HoGa2 (P6/mmm): theory against experiment

Volume. Calculations give 20.65 Å³/atom with hybrid DFT (HSE06) and 20.37 Å³/atom with DFT (r2SCAN). Experiment gives 20.51 Å³/atom (diffraction).